Calculated properties

zinc-blende CdS in F-43m was studied in r2SCAN+rVV10, where its cell volume per atom equals 25 Å³ per atom. In the lab, CdS (F-43m) shows a volume of 24.81 Å³/atom (diffraction).
Zn2Sn2Sb3P in C2 was studied in r2SCAN+rVV10, where its cell volume per atom equals 29 Å³ per atom.
Ru1 Zr3 in P4/mmm was studied in r2SCAN, where its cell volume per atom equals 20 Å³ per atom.
Within r2SCAN, Ba2 S3 in C2/c is found to have a cell volume per atom of 30 Å³ per atom.
Within HSE06, LaYO2(O2) in P21/m is found to have a cell volume per atom of 14 Å³ per atom.
Within r2SCAN, Dy1 Rh2 Si2 in P4/nmm is found to have a cell volume per atom of 16 Å³ per atom.
Within r2SCAN, BeZnSi2P4 in I-42m is found to have a cell volume per atom of 18 Å³ per atom.
Within r2SCAN, half-Heusler MgPdSb in F-43m is found to have a cell volume per atom of 21 Å³ per atom.
Cs2Ag2HfS4 in P42/mcm was studied in r2SCAN+rVV10, where its cell volume per atom equals 28 Å³ per atom.
Nb1 W1 in Cmmm was studied in r2SCAN, where its cell volume per atom equals 17 Å³ per atom.
Within HSE06, Ag2HgSnTeSe3 in P1 is found to have a cell volume per atom of 30 Å³ per atom.
L10 TiGa was studied in r2SCAN, where its cell volume per atom equals 15 Å³ per atom.
Within r2SCAN, Ti8O13 in C2/m is found to have a cell volume per atom of 11 Å³ per atom.
Within r2SCAN+rVV10, D022 NbAl3 is found to have a cell volume per atom of 16 Å³ per atom.
Within r2SCAN, Ba1 O4 S1 in Pnma is found to have a cell volume per atom of 15 Å³ per atom. Experiment gives it a volume of 14.45 Å³/atom (diffraction).
Ba1 F6 Ni2 in Pnma was studied in r2SCAN+U, where its cell volume per atom equals 14 Å³ per atom.